{"formula": "Ge3Sn2SiN8", "sg": "#6", "xc": "PBEsol", "volume per atom [Å3/atom]": 13}
{"formula": "NiAs-type NiBi", "xc": "SevenNet-l3i5 (machine-learned potential)", "volume per atom [Å3/atom]": 20}
{"formula": "Li4NH", "sg": "#88", "xc": "vdW-DF2", "volume per atom [Å3/atom]": 10, "experimental value": "volume 9.79 Å³/atom (293 K, diffraction)"}
{"formula": "MgBiSbO6", "sg": "#102", "xc": "r2SCAN", "volume per atom [Å3/atom]": 12}
{"formula": "hexagonal GaTe", "sg": "#194", "xc": "PBE+D3", "volume per atom [Å3/atom]": 31, "experimental value": "GaTe (C2/m): volume 29.94 Å³/atom (diffraction)"}
{"formula": "Ga2NP", "sg": "#156", "xc": "r2SCAN+D4", "volume per atom [Å3/atom]": 15}
{"formula": "CaCo2S4", "sg": "#227", "xc": "PET-OMat-S (machine-learned potential)", "volume per atom [Å3/atom]": 18}
{"formula": "Ni8As6BiSb", "sg": "#42", "xc": "PBE", "volume per atom [Å3/atom]": 16}
{"formula": "TiPdSi2", "sg": "#31", "xc": "PBE", "volume per atom [Å3/atom]": 15}
{"formula": "MgZn2O3", "sg": "#36", "xc": "rigid-ion Morse (force field)", "volume per atom [Å3/atom]": 12}
{"formula": "AlB2N3", "sg": "#119", "xc": "PBEsol", "volume per atom [Å3/atom]": 7}
{"formula": "GaInO3", "sg": "R3c", "xc": "r2SCAN", "volume per atom [Å3/atom]": 11, "experimental value": "GaInO3 (P63/mmc): volume 11.42 Å³/atom (diffraction)"}
{"formula": "HfZr2TiO8", "sg": "P-1", "xc": "SevenNet-l3i5+D3(BJ) (machine-learned potential)", "volume per atom [Å3/atom]": 12}
{"formula": "LiCuO2", "sg": "C2/m", "xc": "SevenNet-l3i5 (machine-learned potential)", "volume per atom [Å3/atom]": 10}
{"formula": "Li6VBr4Cl4", "sg": "I4/mmm", "xc": "LDA", "volume per atom [Å3/atom]": 18}
{"formula": "ScAlO3", "sg": "R32", "xc": "PBEsol", "volume per atom [Å3/atom]": 10, "experimental value": "ScAlO3 (Pnma): volume 9.30 Å³/atom (293 K, diffraction)"}